First-principles data

Q: What does PBEsol give for cubic TaNbWMo (space group F-43m, #216) (ε_[001] = +2.25%, uniaxial)?
A: The volume is 16.5 Å^3/atom.

Task: estimate the SCAN+rVV10 result for Ca4SnGeTe6 (space group C2/m).
Answer: theoretical minimum direct band gap 1.158 eV

Q: What does SevenNet-0+D3(BJ) (machine-learned potential) give for monoclinic SO3 (space group P21/c, #14)?
A: The volume is 13.5 Å^3/atom.
As measured, it has a volume of 13.78 Å³/atom (diffraction).

Task: estimate the r2SCAN result for monoclinic In3Sc2N5 (space group C2/m, #12).
Answer: electron band mass 0.20 m_0